DFT results

Within DFT-PBE, Co2Rh in P-3m1 is found to have a volume of 12.3 Å³/atom. Within CHGNet 0.3.0 (machine-learned potential), CaO4Sr in I422 (ε_[001] = +3%, uniaxial) is found to have a volume of 12.8 Å³/atom. zinc-blende SZn (ε_[111] = -2%, uniaxial) was studied in DFT-PBEsol, where its volume equals 19.0 Å³/atom. Measurements on unstrained SZn (F-43m) find a volume of 20.51 Å³/atom (diffraction). Within vdW-DF-cx, MoSi4TaTi2 in Pmm2 is found to have a volume of 15.0 Å³/atom. Within r²SCAN+D3(BJ), GaInSSe in R3m is found to have a volume of 25.4 Å³/atom. Within PET-OMAD-S+D3(BJ) (machine-learned potential), gamma-Li3O4V (ε_[001] = +1.5%, uniaxial) is found to have a volume of 10.4 Å³/atom. Measurements on unstrained Li3O4V (Pmn21) find a volume of 10.65 Å³/atom (diffraction). B2 AlIr in Pm-3m (at 7.5 GPa) was studied in DFT-PBE, where its volume equals 13.3 Å³/atom. CdMg3S2Se2 in P3m1 (at 8 GPa) was studied in DFT-PBE, where its volume equals 22.6 Å³/atom. N4O4Ta3V in Cm (ε_[010] = -1.5%, uniaxial) was studied in DFT-PBEsol, where its volume equals 12.8 Å³/atom. Within DFT (LDA), MgS in P63mc is found to have a volume of 22.4 Å³/atom. In the lab, MgS (Fm-3m) shows a volume of 17.61 Å³/atom (diffraction). Within revPBE, MnNi6Pt in P4/mmm is found to have a volume of 12.1 Å³/atom. MgO2Zn in R-3m ((0001) plane strained biaxially by -3%) was studied in rev-vdW-DF2, where its volume equals 9.5 Å³/atom. F6MnNaPd in P42nm was studied in PBE+U, where its volume equals 13.8 Å³/atom. Within DFT-PBEsol, pentlandite Co9S8 (ε_[001] = -2%, uniaxial) is found to have a volume of 13.1 Å³/atom. As measured, unstrained Co9S8 (Fm-3m) has a volume of 14.39 Å³/atom (diffraction). O2Si in Ama2 ((100) plane strained biaxially by +2%) was studied in MACE-MPA-0 (machine-learned potential), where its volume equals 16.5 Å³/atom. Experiment gives unstrained O2Si (P3221) a volume of 12.56 Å³/atom (diffraction). Within DFT (LDA), herzenbergite (SSn) ((100) plane strained biaxially by -1.2%) is found to have a volume of 22.6 Å³/atom. In the lab, unstrained SSn (Pnma) shows a volume of 24.31 Å³/atom (diffraction). Al2LaLu5O12 in Cm was studied in DFT-r2SCAN, where its volume equals 12.9 Å³/atom. Within PET-MAD-S 1.6 (machine-learned potential), Mo2N6NbZr3 in Cm ((010) plane strained biaxially by +0.5%) is found to have a volume of 11.5 Å³/atom. Cd2SeTe in R3m was studied in r²SCAN+D4, where its volume equals 31.7 Å³/atom. Within MS2, AlAsIn2P2 in P3m1 is found to have a volume of 24.6 Å³/atom. GePb5Sn2 in P3m1 was studied in DFT-PBEsol, where its volume equals 37.1 Å³/atom. BaAlSi in P-6m2 was studied in vdW-DF2, where its volume equals 29.7 Å³/atom. BrCdHgP in Pmm2 (at 4 GPa) was studied in vdW-DF-cx, where its volume equals 26.6 Å³/atom. C2GeTi in P63mc ((0001) plane strained biaxially by +1.6%) was studied in DFT-PBEsol, where its volume equals 12.8 Å³/atom. Mg3Mn4O7 in Immm ((100) plane strained biaxially by -2.4%) was studied in DFT-PBEsol, where its volume equals 9.7 Å³/atom. MgO3Si in C2/m (ε_[010] = +1.5%, uniaxial) was studied in DFT-PBE, where its volume equals 10.4 Å³/atom. When unstrained MgO3Si (Pbca) is measured, the volume is 10.39 Å³/atom (diffraction). Within vdW-DF-C09, rhombohedral Ba2BiO6Ta is found to have a volume of 15.7 Å³/atom. N2Sr2Zn in I4/mmm ((100) plane strained biaxially by -2%) was studied in DFT-PBEsol, where its volume equals 18.1 Å³/atom. When unstrained N2Sr2Zn (I4/mmm) is measured, the volume is 19.24 Å³/atom (diffraction). Sn2Ge2SeTe3 in Cm (+1.6% uniaxial strain along [001]) was studied in DFT-PBE, where its volume equals 29.6 Å³/atom. pyrochlore Mn2O7Y2 (ε_[001] = -2.25%, uniaxial) was studied in PET-OMat-S+D3(BJ) (machine-learned potential), where its volume equals 11.1 Å³/atom. As measured, unstrained Mn2O7Y2 (Fd-3m) has a volume of 11.06 Å³/atom (298 K, diffraction). As2MnV3 in Pm was studied in DFT-PBE, where its volume equals 14.3 Å³/atom. Al3GaAs4 in P-43m (-2.25% biaxial strain in the (111) plane) was studied in MACE-MPA-0 (machine-learned potential), where its volume equals 22.8 Å³/atom.